Simulation summary

1. PrIrPt (space group Imma), -3% uniaxial strain along [100]: PBEsol (remark: doubtful) cell volume per atom 17.9 A^3/atom
2. Ti3VSi2 (space group #65): PBEsol cell volume per atom 14.3 A^3/atom
3. FeGaGe (space group #129): HSE06 cell volume per atom 14.1 A^3/atom
4. CaScSb (space group #139): PET-OMAD-S (machine-learned potential) cell volume per atom 26.4 A^3/atom
5. W2N (space group P63/mmc), +1.6% biaxial strain in the (0001) plane: PBEsol cell volume per atom 12.2 A^3/atom
6. CuAu-ordered InGaP2 (space group P-4m2), +0.5% uniaxial strain along [001]: rVV10 cell volume per atom 23.9 A^3/atom
7. ScZn2SbS5O (space group #1): MACE-MPA-0 (machine-learned potential) cell volume per atom 19.2 A^3/atom
8. Hf3Ge3N8 (space group #166): SevenNet-0 (machine-learned potential) cell volume per atom 11.8 A^3/atom
9. L12 titanium trialuminide (space group #221): vdW-DF3-opt2 cell volume per atom 15.7 A^3/atom
10. Zr2AgAuZn2 (space group #187): PBEsol cell volume per atom 17.2 A^3/atom
11. ZrHf2SSe5 (space group P3m1): rVV10 cell volume per atom 25.4 A^3/atom
12. Sc2ZrN3 (space group Immm): MACE-MPA-0 (machine-learned potential) cell volume per atom 11.7 A^3/atom
13. rubidium bisulfide (RbHS) (space group #11), under biaxial strain of +0.75% in the (010) plane: PBEsol cell volume per atom 25.7 A^3/atom
14. B3As2N (space group #156): PET-OMat-S (machine-learned potential) cell volume per atom 11.4 A^3/atom
15. ordered Sn0.1Ge0.3Si0.6 (space group #44), under biaxial strain of -1.5% in the (100) plane: PET-MAD-S 1.6 (machine-learned potential) cell volume per atom 21.7 A^3/atom
16. Ba2V2Se2OF2 (space group #139): AM05 (remark: not the ground state) cell volume per atom 18.1 A^3/atom
17. WPd4 (space group #87): r²SCAN+rVV10 cell volume per atom 14.6 A^3/atom
18. CGSe (CuGaSe2) (space group #121): PET-MAD-S 1.6 (machine-learned potential) cell volume per atom 23.9 A^3/atom; vs experimental value: CuGaSe2 (I-42d): volume = 21.76 Å³/atom (293 K, diffraction)
19. Ag4SiGeSe5S (space group Cm): PBEsol cell volume per atom 23.8 A^3/atom
20. In3Al2As3P2 (space group Cm): HSE06 cell volume per atom 25.0 A^3/atom
21. MgCdO2 (space group R-3m): LDA cell volume per atom 11.0 A^3/atom
22. NiAu (space group #129), 6 GPa: r2SCAN cell volume per atom 13.6 A^3/atom
23. BTe (space group Fmm2): LDA cell volume per atom 20.6 A^3/atom
24. Ir3Al5 (space group #10): HSE06 cell volume per atom 15.7 A^3/atom